First-principles data

When rhombohedral ordered PbS0.6Se0.4 (No. 166) is calculated with GGA-PBEsol, the cell length a is 4.229 Å, the length of lattice vector c is 51.79 Å, the mass per unit volume is 8.011 g/cc and the mean nearest-neighbour distance is 2.982 Å. When rhombohedral ordered PbCdS1.5Te0.5 (No. 160) is calculated with AM05, the formation energy from the elements is -0.4 eV per atom. We ran r²SCAN on 33R-carborundum (under biaxial strain of -0.5% in the (11-20) plane) and found that its volume is 10 Å³/atom. In experiments on unstrained SiC (P3m1), the volume is 10.33 Å³/atom (diffraction). When cubic BiZnSrNa (No. 216) is calculated with vdW-DF2, the formation energy from the elements is -0.6 eV per atom. We ran HSE06+D3(BJ) on tetradymite-type Bi2Se2Te and found that its calculated VBM–CBM gap is 1.0 eV. Experiment gives Bi2Se2Te (alloy, R-3m) a band gap of 0.25 eV (ARPES at 10-80 K). We ran r2SCAN+D4 on orthorhombic InGa3PBi3 (No. 38) and found that its volume is 30 Å³/atom. When monoclinic LiK3Cs2F6 (No. 5) is calculated with r2SCAN+D4, the direction-averaged optical dielectric constant is 2.074 and the isotropically averaged refractive index n(λ → ∞) is 1.440. We ran r²SCAN on rhombohedral Mn5Mg2Se2Te5 (No. 160) (remark: not the ground state) and found that its volume is 31 Å³/atom. When monoclinic MgSn2O2Cl2 (No. 12) is calculated with r²SCAN, the calculated E_g (direct) is 2.897 eV. We ran r²SCAN on CsErS2 (R-3m) (+1.2% biaxial strain in the (0001) plane) and found that its volume is 29 Å³/atom. We ran vdW-DF2 on tetragonal ZnIr2Zr (No. 123) and found that its volume is 17 Å³/atom. We ran GGA-PBEsol on CaCu5Si (P4/mmm) and found that its N(E) within ~0.2 eV of E_F is 0.271 states/eV per atom. We ran MACE-MPA-0 (machine-learned potential) on tetragonal Al2CuPt3 (No. 123) and found that its volume is 14 Å³/atom. When rhombohedral Al4Cu (No. 166) is calculated with SevenNet-l3i5 (machine-learned potential), the polycrystalline shear modulus in the Voigt-Reuss-Hill approximation is 27.71 GPa, the modulus of elasticity (Hill average) is 75.50 GPa, the elastic stiffness constant C11 is 128.4 GPa, the elastic stiffness constant C12 is 73.66 GPa, the elastic stiffness constant C13 is 73.79 GPa and the elastic stiffness constant C33 is 122.2 GPa. When RbAgHfF6 (P312) is calculated with optB88-vdW, the volume is 19 Å³/atom. We ran HSE06 on Ba2N2Br (C2/c) and found that its N(E) within ~0.2 eV of E_F is 0.155 states/eV per atom.